Calculated properties

Task: estimate the PBEsol result for Ca2ZrSnO6 (Pmm2, orthorhombic).
Answer: formation energy -2.76 eV/atom

Q: What does PET-MAD-S 1.6 (machine-learned potential) give for Li5AgCl6 (P-3m1)?
A: The formation energy is -1.84 eV/atom.

Task: estimate the WC result for Ag2Ta2P3Cl3 (Amm2).
Answer: formation energy -0.49 eV/atom

Q: What does LDA give for In2BP2As (Imm2, orthorhombic)?
A: The formation energy is -0.07 eV/atom.

Task: estimate the PBEsol result for KLaHf2O6 (Pmm2, orthorhombic).
Answer: formation energy -3.40 eV/atom

Q: What does revPBE give for TiNbSi4 (F222, orthorhombic) (remark: doubtful: it includes the strain energy of another functional's geometry)?
A: The formation energy is -0.53 eV/atom.

Task: estimate the PBE result for W2Mn2CS (Pmn2_1, orthorhombic) (remark: doubtful).
Answer: formation energy 0.02 eV/atom

Q: What does r2SCAN give for PdSe (P4_2/m, tetragonal) (remark: doubtful: it includes the strain energy of another functional's geometry)?
A: The formation energy is -0.39 eV/atom.

Task: estimate the LAK result for WMoS2Te2 (P3m1, trigonal) (remark: doubtful: it includes the strain energy of another functional's geometry).
Answer: formation energy -0.44 eV/atom

Q: What does LAK give for In5SbAs4 (Cm, monoclinic) (remark: doubtful: it includes the strain energy of another functional's geometry)?
A: The formation energy is -0.42 eV/atom.

Q: What does optB88-vdW give for ZrSi (Cmmm, orthorhombic)?
A: The formation energy is -0.53 eV/atom.
In the lab, ZrSi (phase not stated) shows a formation enthalpy of -35 kcal/mol (298 K).

Task: estimate the PBE result for Sr2RuHfO6 (I4/m, tetragonal).
Answer: formation energy -2.62 eV/atom

Q: What does MACE-MPA-0 (machine-learned potential) give for Ag2TaNbO6 (R3, rhombohedral)?
A: The formation energy is -2.04 eV/atom.

Task: estimate the vdW-DF-cx result for α-SnO (P4/nmm, tetragonal).
Answer: formation energy -1.40 eV/atom
Experiment gives SnO (P4/nmm) a formation enthalpy of -280.7 kJ/mol (298 K).

Q: What does PBE give for Li4CuCoO4 (P2/m, monoclinic)?
A: The formation energy is -1.40 eV/atom.

Task: estimate the PBE result for BaCaTi2O6 (P4/mmm, tetragonal).
Answer: formation energy -3.05 eV/atom

Q: What does PBEsol give for Cr2As (P4/nmm) (remark: doubtful)?
A: The formation energy is -0.07 eV/atom.

Q: What does PBE give for a 2D sheet of CdBi2SnS6 (remark: doubtful: it includes the strain energy of another functional's geometry)?
A: The formation energy is -0.23 eV/atom.

Q: What does PBE give for GaSn (R-3m, rhombohedral)?
A: The formation energy is 0.07 eV/atom.

Q: What does PBE give for Mn2AlB2 MAB phase?
A: The formation energy is -0.49 eV/atom.

Task: estimate the r2SCAN result for B2 LaZn.
Answer: formation energy -0.34 eV/atom
As measured, it has a formation enthalpy of -60 kJ/mol (give or take 0.053, at 298 K, by solution calorimetry in tin).

Task: estimate the PBE result for ZrTiSi2 (P-6m2).
Answer: formation energy -0.67 eV/atom

Task: estimate the optB88-vdW result for NbWTe4 (P-6m2, hexagonal).
Answer: formation energy -0.18 eV/atom

Q: What does r2SCAN give for HfTi3Si4 (P2_1/m, monoclinic) (P21/m ordering, 40% unlike pairs)?
A: The formation energy is -0.80 eV/atom.